r²SCAN gives In substituting for Cd (site 1 of 5) in monoclinic Cd5ZnS6 (Pm) (1 of 20 replaced) (remark: doubtful: the k-mesh, or the interpolation on it, may be too coarse) a doped-site bond distance d_avg, averaged over the 4 nearest neighbours of 2.599 Å.
r²SCAN+SOC predicts that the tetragonal Mg4AgGa5 (110) surface (P4/mmm) (t_film = 8.5 Å) has a DOS within ~0.2 eV of E_F of 0.368 states/eV per atom.
PET-OMat-S (machine-learned potential) gives the (10-10) surface of Ca3ZnAl3Sn2 (P-62m) (18.8 Å film) an E_surf of 0.70 J m⁻².
HSE predicts that tetragonal cadmium telluride (P42/mnm) has a computed direct gap E_g,dir of 1.639 eV. In experiments on CdTe (F-43m), the band gap is 1.5 eV (bulk).
rVV10 gives a two-dimensional crystal of trigonal InGaSTe (P-3m1) (2L) an IP of 4.89 eV.
r²SCAN gives the tetragonal CaScSb (100) surface (I4/mmm) (t_film = 6.7 Å) a DOS within ~0.2 eV of E_F of 0.963 states/eV per atom.
OFR2 predicts that orthorhombic HfTi2Fe3Rh3Ga3 (Imm2) has a DOS within ~0.4 eV of E_F of 0.293 states/eV per atom.
r²SCAN+rVV10 predicts that the anti-B-sesquioxide-type magnesium nitride (100) surface (C2/m) (t_film = 15.3 Å) has a computed band gap of 1.04 eV. Experiment gives bulk Mg3N2 (Ia-3) a band gap of 2.8 eV.
GGA-PBEsol gives orthorhombic Zn3SSeTe (Imm2) (remark: doubtful) a direction-averaged optical dielectric constant of 7.691 and a direction-averaged n(0) of 2.773.
r²SCAN gives monoclinic NbMoAl6 (C2/m) a magnetic moment of 0.08 Bohr magnetons per atom.
r²SCAN gives In8P7As (Pmmm) a DOS within ~0.4 eV of E_F of 0.427 states/eV per atom.
rSCAN gives anatase-type zirconia a computed direct gap E_g,dir of 4.664 eV. When ZrO2 (monoclinic, P21/c) is measured, the smallest direct gap is 5.3 eV (electron energy loss spectroscopy).
HSEsol gives triclinic W2Sn2Te5S3 (P1) (remark: doubtful: it includes the strain energy of another functional's geometry) a ΔE_mix vs. Cm WSnTe4 and Cm WSnS4 of -8.884 meV per atom.
LDA gives the tetragonal BaCaSb (100) surface (P4/nmm) (t_film = 12.3 Å) an E_surf of 0.73 J m⁻².
LDA predicts that the (100) surface of ZrS (P4/nmm) (8.9 Å film) (remark: doubtful: it includes the strain energy of another functional's geometry) has an E_surf of 1.66 J m⁻².
HSEsol gives a neutral vacant Nb site in tetragonal Nb2VO6 (P42/mnm) (cell size N_atoms = 36) (remark: not the ground state) a net magnetic moment of the simulation cell (spin only) of 7 μB and a highest spin moment of any atom of 1.640 μB.
MACE-MPA-0+D3(BJ) (machine-learned potential) gives a neutral vacant S site (site 5 of 6) in trigonal Sn5S6Se4 (P3m1) (45-atom supercell, elemental reference states) an E_f of 1.65 eV.
MACE-MPA-0 (machine-learned potential) predicts that hexagonal BaCu2In (P63/mmc) has a single-crystal elastic constant C44 of 14.59 GPa, a Poisson's ratio (Hill) of 0.292, an aggregate compressional wave velocity V_P of 3.188 km s⁻¹, a transverse sound velocity v_t of the polycrystalline aggregate of 1.727 km s⁻¹ and a θ_D from elastic constants of 194.2 K.
HSE predicts that Br substituting for Cl (site 1 of 2) in monoclinic Cs4AuHCl2 (P2/m) (1 of 8 replaced) has a computed largest spacing between adjacent energy levels near the Fermi level of 3.275 eV and a computed energy separation between the highest filled and lowest empty states of 3.275 eV.
MACE-MPA-0 (machine-learned potential) gives the orthorhombic BaMg2S3 (010) surface (Immm) (t_film = 10.3 Å) an E_surf of 0.40 J m⁻².
r²SCAN predicts that Na substituting for Hf in cubic HfZrTa4 (F-43m) (1 of 4 replaced) (remark: doubtful) has a substitution energy of 2.08 eV.
PET-OMAD-S (machine-learned potential) gives the monoclinic PtCuAl4 (001) surface (C2/m) (t_film = 7.0 Å) an E_surf of 1.82 J m⁻².
PET-OMat-S (machine-learned potential) predicts that neutral antisite Rh on the Na sublattice (site 2 of 2) in rhombohedral Na2LiRhCl6 (R3) (30-atom supercell, elemental reference states) has an E_f of 4.13 eV.
rev-vdW-DF2 gives rhombohedral Ti2Te2P (R-3m) a volume per atom of 21.7 Å³/atom.